Simulation summary

## La3InO6 (P21/c)
hybrid DFT (HSE06) results
theoretical least direct gap: 5.79 eV
theoretical band gap with spin-orbit coupling: 5.45 eV

## Bi2Tc2O7 (Ima2)
hybrid DFT (HSE06) results
theoretical least direct gap: 2.37 eV

## La2Mg3N4 (P21/m), without spin polarization
DFT (r2SCAN) results
theoretical least direct gap: 1.19 eV

## Cs2KMgInSn3 (P212121)
hybrid DFT (HSE06) results
theoretical least direct gap: 1.22 eV
theoretical band gap with spin-orbit coupling: 1.22 eV

## Cu2O(SeO3) (P-1)
r2SCAN+rVV10 results
theoretical least direct gap: 1.22 eV
observed: Cu2O(SeO3) (P213): optical gap 2.5 eV (roughly, the onset of charge-transfer excitations, at 15 K, by spectroscopic ellipsometry, on a single crystal)

## MnGaSi (Fdd2), without spin polarization
DFT (r2SCAN) results
theoretical least direct gap: 0.80 eV

## MgF2 (Cmce)
hybrid DFT (HSE06) results
theoretical least direct gap: 9.26 eV
observed: MgF2 (P42/mnm): band gap 12.2 eV

## YTaF8 (P21)
HSE06+D3 results
theoretical least direct gap: 8.24 eV
density: 4.09 g/cm³

## LiSr2BrO6 (Fm-3m)
hybrid DFT (HSE06) results
theoretical least direct gap: 2.76 eV

## Cs5KAsI3 (P21/m)
DFT (r2SCAN) results
theoretical least direct gap: 0.35 eV

## In2SnO5 (P-1)
r2SCAN+rVV10 results
theoretical least direct gap: 1.25 eV

## NaTi2Ge2NOF18 (P21)
hybrid DFT (HSE06) results
theoretical least direct gap: 5.65 eV

## Ba3ZrO5 (P4/nmm)
DFT (r2SCAN) results
theoretical least direct gap: 2.20 eV

## ordered AgIn0.5Ga0.5Se2 (I-4)
hybrid DFT (HSE06) results
theoretical least direct gap: 1.18 eV
observed: AgIn0.5Ga0.5Se2 (alloy, I-42d): band gap 1.4 eV (optical transmission edge)

## CuIn3Te5 (Fdd2)
r2SCAN+rVV10 results
theoretical least direct gap: 0.63 eV

## WSeF2 (P2/m)
r2SCAN+U+rVV10 results
theoretical least direct gap: 2.03 eV

## Zn2OSe (P21)
r2SCAN+rVV10 results
theoretical least direct gap: 0.70 eV

## Ag2RhSiSe5 (C2/m)
HSE06+D3 results
theoretical least direct gap: 1.51 eV
density: 6.26 g/cm³

## GaAl2MoTe6 (C2)
r2SCAN+rVV10 results
theoretical least direct gap: 1.12 eV

## MgZrSnO4 (Pc)
r2SCAN+rVV10 results
theoretical least direct gap: 2.32 eV

## CdZn2TeSe2 (Cc)
hybrid DFT (HSE06) results
theoretical least direct gap: 1.91 eV

## La2CuTiO6 (Pmc21)
hybrid DFT (HSE06) results
theoretical least direct gap: 2.56 eV
density: 6.47 g/cm³
energy above competing phases: 77 meV/atom

## Na4UO2(CO3)3 (Cc)
hybrid DFT (HSE06) results
theoretical least direct gap: 4.41 eV
density: 3.69 g/cm³
energy above competing phases: -53 meV/atom
observed: Na4UO2(CO3)3 (čejkaite): density 3.67 g/cm³

## ZnWSiN4 (R3)
DFT (r2SCAN) results
theoretical least direct gap: 2.89 eV

## Li2BeCl4 (Pnma)
r2SCAN0 results
theoretical least direct gap: 9.06 eV
density: 2.10 g/cm³
energy above competing phases: -11 meV/atom

## Co3AlO6 (R3)
hybrid DFT (HSE06) results
theoretical least direct gap: 3.94 eV

## CuHgFeS3 (C2)
hybrid DFT (HSE06) results
theoretical least direct gap: 1.36 eV

## LaYMgO4 (P21/c)
DFT (r2SCAN) results
theoretical least direct gap: 4.84 eV

## MgV2S3 (P63/mmc)
hybrid DFT (HSE06) results
theoretical least direct gap: 3.11 eV

## AuHfTiO5 (P-1)
r2SCAN+U results
theoretical least direct gap: 0.43 eV

## Cd6BeCoCr16S32 (P3m1)
hybrid DFT (HSE06) results
theoretical least direct gap: 2.13 eV

## Fe(SCN)2 (C2/m)
hybrid DFT (HSE06) results
theoretical least direct gap: 2.97 eV